Within hybrid DFT (HSE06), Cl on the Br site in Br₆Cs₂TiTl [I4/mmm, tetragonal] (1 out of 18) is found to have a calculated gap between filled and empty levels of 2.670 eV, a net spin moment of the cell of 3 μB and a largest spin moment on one atom of 0.913 μB.
TaAs [I41md] was studied in SCAN+rVV10, where its calculated gap between filled and empty levels equals 0.000 eV.
Within hybrid DFT (HSE06), P on the O site (site 5 of 8) in BaHf₂O₅ [C2/m, monoclinic] (1 out of 30) is found to have a calculated gap between filled and empty levels of 1.807 eV, a net spin moment of the cell of 1 μB and a largest spin moment on one atom of 0.498 μB.
Sn on the Sb site (site 1 of 4) in Al₈As₃PSb₄ [R3m, rhombohedral] (8.33% Sn-doped) was studied in DFT (r2SCAN), where its calculated gap between filled and empty levels equals 0.000 eV.
As on the C site in CMgN₂ [R-3m, rhombohedral] (1 out of 8) was studied in BEEF-vdW, where its calculated gap between filled and empty levels equals 0.394 eV.
Within DFT (r2SCAN), a neutral Se-on-S antisite in Cd2Hg2SSe3 [R3m] (32-atom cell) is found to have a calculated gap between filled and empty levels of 0.000 eV.
A neutral Sb vacancy in FrNa2SbS4 [I-42m] (32-atom cell) was studied in DSH, where its calculated gap between filled and empty levels equals 1.233 eV, its net spin moment of the cell equals 1 μB and its largest spin moment on one atom equals 0.150 μB.
Within r2SCAN+D3(BJ)-ATM, a neutral Hf vacancy (13-fold site) in Hf₄O [R-3, rhombohedral] (periodic cell with 30 atoms) is found to have a calculated gap between filled and empty levels of 0.000 eV.
A neutral Mg vacancy (site 1 of 2) in MgSnSb [P1] (24-atom cell) was studied in hybrid DFT (HSE06), where its calculated gap between filled and empty levels equals 0.000 eV.
Within SG4, Ca2CdBi2 [Cmc21] is found to have a calculated gap between filled and empty levels of 0.062 eV.
Within LC-ωPBE, O on the F site (site 3 of 3) in AgF₅Mg₂ [Cmcm, orthorhombic] (1 out of 30) is found to have a calculated gap between filled and empty levels of 7.152 eV, a net spin moment of the cell of 1 μB and a largest spin moment on one atom of 0.450 μB.
Ru substituting for Se (site 2 of 2) in gamma-GaSe [R3m] (1 in 14) was studied in hybrid DFT (HSE06), where its calculated gap between filled and empty levels equals 0.788 eV, its net spin moment of the cell equals 2 μB and its largest spin moment on one atom equals 1.762 μB.
A neutral In vacancy in In2SbBi [I-42d] (32-atom cell) was studied in DFT (PBEsol), where its calculated gap between filled and empty levels equals 0.000 eV.
Within PBEsol+D3(BJ), Tl on the In site in AlGa₃In₂Sb₆ [P-4m2, tetragonal] (25% Tl-doped) is found to have a calculated gap between filled and empty levels of 0.000 eV.
Pd substituting for Bi (site 2 of 2) in SrBi2O4 [C2/m] (12.5% Pd) was studied in HISS, where its calculated gap between filled and empty levels equals 2.459 eV, its net spin moment of the cell equals 1 μB and its largest spin moment on one atom equals 0.415 μB.
Within hybrid DFT (HSE06), F on the O site in Ni₂O₄Si spinel (1 out of 16) is found to have a calculated gap between filled and empty levels of 2.111 eV, a net spin moment of the cell of 15 μB and a largest spin moment on one atom of 1.752 μB.
AsGa₆In₂N₇ [P3m1, trigonal] was studied in r2SCAN+rVV10, where its calculated gap between filled and empty levels equals 0.000 eV.
As₂Sn₂Te₅ [P-3m1, trigonal] was studied in optB86b-vdW, where its calculated gap between filled and empty levels equals 0.178 eV.
Within HISS, Cu₃Nb₂O₈ [P-1, triclinic] (remark: not the ground state) is found to have a calculated gap between filled and empty levels of 3.834 eV and a largest spin moment on one atom of 0.792 μB. Measurements on it find an ordered moment of 0.89 μB (triclinic, polar helicoidal magnetic phase, powder, for Cu, 1.6 K).
Within DFT (PBEsol), In on the Sn site in Cd₂PSb₃Sn₂ [C2, monoclinic] (1 out of 8) is found to have a calculated gap between filled and empty levels of 0.000 eV.
A neutral Ba vacancy (10-fold site) in Ba₂NaNi₃O₆ [Fmmm, orthorhombic] (periodic cell with 24 atoms) was studied in HISS, where its calculated gap between filled and empty levels equals 2.849 eV, its net spin moment of the cell equals 4 μB and its largest spin moment on one atom equals 0.888 μB.
Within hybrid DFT (HSE06), Sb on the P site (site 2 of 2) in Cu₂MgO₈P₂ [P1, triclinic] (1 out of 8) is found to have a calculated gap between filled and empty levels of 3.669 eV, a net spin moment of the cell of 0.000 μB and a largest spin moment on one atom of 0.806 μB.
Within DFT-LDA, BiInMg [F-43m, cubic] is found to have a calculated gap between filled and empty levels of 0.046 eV.
A neutral Te vacancy (site 1 of 2) in Pb₈S₃SeTe₄ [R-3m, rhombohedral] (periodic cell with 32 atoms) was studied in HLE16, where its calculated gap between filled and empty levels equals 0.457 eV.